First-principles data

[r2SCAN] rock-salt YS [Fm-3m], at 4.5 GPa: N(E) within ~0.2 eV of E_F = 0.400 states/eV per atom, average band velocity magnitude at E_F = 9.716 10⁵ m/s
[MS2] Si₈W₃Zr [Amm2] (remark: doubtful: it includes the strain energy of another functional's geometry): heat of formation = 0.0 eV atom⁻¹
[LDA] Br₆FeMn [R3], +2.4% biaxial strain in the (0001) plane: net spin moment = 0.1 Bohr magnetons per atom
[PBE] ordered In₀.₅Ga₀.₅P [Cm]: crystal density = 4.343 g/cc, average nearest-neighbor distance = 2.436 Å, lattice parameter a = 13.30 Å, cell length b = 8.086 Å, c-axis lattice parameter = 9.655 Å, conventional-cell β = 133.5 °
[HSE06@PBE] tetragonal O₃W [P4/nmm]: theoretical band gap = 2.2 eV [expt.: O3W (P21/c): band gap = 2.8 eV (n-type)]
[PBEsol] GeO₆Si₂ [C2], -1.5% biaxial strain in the (001) plane (remark: doubtful): harmonic mean of the directional hole effective masses = 3.668 m_e
[PBE+D3] AuZn2Ga2 [Ccc2], -1.5% biaxial strain in the (010) plane (remark: doubtful: the k-mesh, or the interpolation on it, may be too coarse): N(E) within ~0.2 eV of E_F = 0.294 states/eV per atom
[PBEsol] Cd₂MnTe₃ [Cm], +3% uniaxial strain along [010], other dimensions held (remark: doubtful): harmonic mean of the directional hole effective masses = 0.706 m_e, total energy per atom referenced to zero strain = 5.499 meV per atom
[MACE-MPA-0 (machine-learned potential)] AlN₃Sc₂ [Cm] (remark: without LO-TO splitting): highest phonon wavenumber at q = 0 (without LO–TO splitting) = 644 cm^-1
[PBEsol] GeSiC [P3m1]: lattice parameter a = 3.289 Å, c-axis lattice parameter = 8.779 Å, crystal density = 4.551 g/cc, average nearest-neighbor distance = 2.008 Å
[LDA] C₂SiTa [Pm], -2% biaxial strain in the (001) plane: d_max from Si to its first coordination shell = 1.931 Å, strain along the (001) plane normal = 1.605 %
[PBEsol] ordered Hf₀.₇₅Ti₀.₂₅S₂, ultrathin sheet: lattice parameter a = 3.548 Å, cell length b = 12.26 Å, average nearest-neighbor distance = 2.479 Å, z_max − z_min of the atomic positions = 2.956 Å, distance from hafnium to the closest atom in its first coordination shell = 2.501 Å, d_max from Hf to its first coordination shell = 2.540 Å
[PBEsol] orthorhombic Cu₃Ge: crystal density = 8.904 g/cc, average nearest-neighbor distance = 2.563 Å, lattice parameter a = 4.170 Å, cell length b = 5.208 Å, c-axis lattice parameter = 4.522 Å, average Ge-site bond length (12 nearest neighbors) = 2.591 Å [expt.: a = 4.2 Å (on the paper's own axes)]
[PET-OMAD-S (machine-learned potential)] Mo₂NbSi₁₀W₂ [Fmmm]: lowest q = 0 optical phonon frequency ν_opt (minus sign if imaginary) = 101.1 cm^-1
[LDA] Cr3Si-type PtTi₃, +3% uniaxial strain along [111], other dimensions held: N(E) within ~0.2 eV of E_F = 1.290 states/eV per atom
[PBE] Al₇As₄Sb₃ [R3m], +0.5% biaxial strain in the (0001) plane: V/N = 26 Å3/atom